First-principles data

DFT-PBEsol gives the (010) face of C2TaW (C2/m, no. 12) (6.2 Å film) a surface energy of 3.08 J/m².

DFT-PBEsol gives neutral antisite molybdenum on the niobium sublattice (Mo_Nb) in MoN2Nb (P-6m2, no. 187) (48-atom cell) a density of states within about 0.4 eV of the Fermi level of 0.546 states/eV per atom.

DFT-PBEsol gives a 2D sheet of PdPtS2Te2 an electron affinity of 3.91 eV.

DFT-PBEsol predicts that a neutral titanium vacancy (V_Ti) in ordered Zr0.5Ti0.5N (Pmmn, no. 59) (32-atom cell) has a density of states within about 0.4 eV of the Fermi level of 0.385 states/eV per atom.

EAM (force field) predicts that Co2FeNi2Pd3 (Pm, no. 6) has a volume of 12.7 Å³ per atom.

DFT-r2SCAN gives the (110) face of chalcopyrite GaP0.5As0.5 (13.7 Å film) an ionization potential of 5.34 eV.

DFT-PBEsol gives aluminum incorporated on the germanium sublattice (Al_Ge) (next to 3 Ge and 1 Si) in Ge2Si (C2/m, no. 12) (under +0.5% of biaxial strain in the (001) plane ({311} on the underlying cubic axes), 1 in 24) a lattice constant a of 13.15 Å, a lattice constant b of 3.986 Å, a lattice constant c of 5.580 Å, a mean distance from the doped site to its 4 nearest neighbours of 2.453 Å and a change in volume per atom of 0.053 %.

DFT-r2SCAN gives a 2D sheet of sodium hexabromorhenate a theoretical band gap of 1.90 eV.

DFT-r2SCAN gives a neutral Mg vacancy (site 2 of 4) in Mg4STe3 (P3m1) (32-atom cell) (remark: doubtful: the moment doesn't fit the electron count, so bands are partly filled on this k-mesh) a theoretical widest gap near the Fermi level of 2.110 eV and a theoretical gap between filled and empty levels of 0.000 eV.

DFT-r2SCAN predicts that ordered In0.5Al0.5Sb (P-4m2, no. 115) has a lattice constant a of 4.496 Å and a lattice constant c of 6.372 Å.

PBE+D3(BJ) gives a 2D sheet of InSbTe3 (R3m, no. 160) (2 layers) (remark: doubtful) an electron affinity of 4.27 eV.

r²SCANh gives a neutral tin vacancy (V_Sn) in O6Si2Sn (C2, no. 5) (36-atom cell) a theoretical gap between filled and empty levels of 2.826 eV, a net spin moment of the cell of 4 μB and a largest spin moment on one atom of 0.739 μB.

DFT-PBEsol predicts that neutral antisite tantalum on the niobium sublattice (Ta_Nb) in NbSi6Ta2 (C222, no. 21) (36-atom cell) has a mean outward shift of the defect site's first shell of neighbours of 0.003 Å and a largest shift of a host atom of 0.006 Å.

DFT (LDA) predicts that AlMo3 (Immm, no. 71) (remark: doubtful: it includes the strain energy of another functional's geometry) has a formation energy of -0.07 eV per atom.

When NiSbS (P213) is measured, the volume is 16.95 Å³/atom (diffraction). DFT-PBE predicts that nickel antimony sulfide (P213, no. 198) has a volume of 17.6 Å³ per atom.

DFT-PBE gives BaCa3F4Cl4 (I4mm) a volume of 19.6 Å³ per atom.

PBE+D3(BJ) gives SSeV (P63mc, no. 186) a lattice constant a of 3.208 Å and a lattice constant c of 11.82 Å.

DFT-PBEsol predicts that arsenic incorporated on the silicon sublattice (As_Si) (site 1 of 4) in ordered W0.75Mo0.25Si2 (P2/m, no. 10) (12.5% As) has a density of states within about 0.4 eV of the Fermi level of 0.212 states/eV per atom.

DFT-PBE gives the (010) face of ordered Sn0.5Ge0.5O2 (Cmmm, no. 65) (13.1 Å film) an electron affinity of 6.78 eV.

DFT-r2SCAN predicts that As2CdP2Sn2Zn (P1, no. 1) has a formation energy of -0.22 eV per atom.

MACE-MPA-0 (machine-learned potential) gives ordered W0.5Mo0.5B2 (R3m, no. 160) a shear modulus (Hill average) of 203.4 GPa, a Young's modulus (Hill average) of 509.4 GPa, an elastic constant C11 of 625.9 GPa, an elastic constant C12 of 159.4 GPa, an elastic constant C13 of 221.8 GPa and an elastic constant C33 of 625.0 GPa.

In experiments on unstrained MgCl2 (R-3m), the band gap is 9.2 eV. HSE06@PBE gives beta-magnesium dichloride (under +1% of biaxial strain in the (0001) plane) a theoretical widest gap near the Fermi level of 6.556 eV and a theoretical gap between filled and empty levels of 6.556 eV.

PET-OMat-S (machine-learned potential) predicts that aluminum incorporated on the zinc sublattice (Al_Zn) (site 3 of 4) in MgO3Zn2 (P3m1, no. 156) (1 in 12) has a substitution energy of -2.66 eV.

PW91 gives a neutral F vacancy in FeOF (Pmn21) (24-atom cell) a net spin moment of the cell of 0.936 μB and a largest spin moment on one atom of 3.513 μB.